Computed values

Al3RhO6 (P-1, no. 2) / r²SCAN+rVV10 / V/N 9.0 A^3/atom
sodium metaantimonate (R-3c, no. 167), compare: structure / DFT (LDA) / LDA equilibrium volume 11.20 A^3/atom / formation energy in the local density approximation -1.830 eV/atom [experiment: NaSbO3 (R-3): volume 12.92 Å³/atom (diffraction)]
NaFeP (P4/nmm, no. 129) / DFT (r2SCAN) / maximum atomic magnetic moment μ_max 2.69 μ_B / Js 0.00 T / energy of the lowest non-ferromagnetic order relative to the ferromagnetic state -286 meV per magnetic atom
GdThTl (P63/mmc) / DFT-PBE / maximum atomic magnetic moment μ_max 7.37 μ_B / Js 0.00 T / Fermi-level spin polarization magnitude 0.0 % / energy of the lowest non-ferromagnetic order relative to the ferromagnetic state -42 meV per magnetic atom